DFT results

DFT-PBEsol run on Sc8Zr2MgZn [I4/mmm] (remark: without LO-TO splitting) finished: highest optical phonon frequency at Γ = 287 cm⁻¹
HSEsol run on AlTiZnGa [Pmmm] finished: density of electronic states g(E) within roughly 0.2 eV on either side of the Fermi level = 0.226 states/eV per atom, average electron speed at the Fermi level = 8.251 10⁵ m/s
hybrid DFT (HSE06) run on BaCaMg [P4/nmm] finished: calculated bandgap = 0.00 eV
DFT-PBEsol run on TiNb5W2Al4 [I4mm] finished: density of electronic states g(E) within roughly 0.4 eV on either side of the Fermi level = 0.753 states/eV per atom, max. Γ phonon freq. (computed cell) = 333.4 cm⁻¹, energy relative to the composition-weighted average of Ti3WAl2 and Nb3WAl2 in their P4/mmm forms = 0.343 meV/atom
r²SCAN+rVV10 run on Mg2Sc6N [Fm-3m] (remark: doubtful: the average over energy may be far from the value at the Fermi level itself, and can even change the other way) finished: density of electronic states g(E) within roughly 0.2 eV on either side of the Fermi level = 0.794 states/eV per atom
DFT (LDA) run on B2AsN [P-4m2], +0.5% equibiaxial strain in (001) finished: strain energy = 0.607 meV/atom, average of the two in-plane principal stresses (tension taken as positive) = 2.312 GPa
DFT (r2SCAN) run on FePtF6 [R-3] finished: crystallographic density Dx = 5.933 g/cc, unit-cell parameter c = 13.90 Å
DFT-PBEsol run on Co2Sn2Si [P-3m1] finished: ΔHf = -0.18 eV/atom
DFT-PBEsol run on Sc2Mg [Cmcm] finished: ΔHf = -0.03 eV/atom
DFT-PBEsol run on WRu2Ag [Ama2] finished: ΔHf = 0.30 eV/atom
SCAN run on Ag2CuIn [P4/mmm] finished: density of electronic states g(E) within roughly 0.2 eV on either side of the Fermi level = 0.275 states/eV per atom, average electron speed at the Fermi level = 12.13 10⁵ m/s
DFT (r2SCAN) run on Ga2Te5 [I4/m] finished: lattice parameter a = 8.148 Å, unit-cell parameter c = 6.919 Å, crystallographic density Dx = 5.620 g/cc, mean nearest-neighbour (NN) spacing = 2.707 Å, minimum first-shell distance around Te = 2.651 Å, d_max from Te to its first coordination shell = 3.041 Å [experiment: a = 7.913, c = 6.848 Å (X-ray diffraction), density 5.85 g/cm³ (tetragonal)]
r²SCAN+D3(BJ)-ATM+SOC run on RbKCsRhH6 [P3m1] finished: electron band mass = 0.64 m0
DFT-PBEsol run on Rb3Ag2AuCl6 [C2/m] finished: ΔHf = -1.14 eV/atom
r²SCAN+D3(BJ) run on hcp Au [P63/mmc], -0.5% uniaxial strain along [11-20] finished: calculated bandgap = 0.00 eV [experiment: unstrained Au (Fm-3m): band gap 0 eV (a metal, no gap)]
TM run on ScZrCuZn [P4mm] finished: net magnetic moment μ = 0.14 Bohr magnetons per atom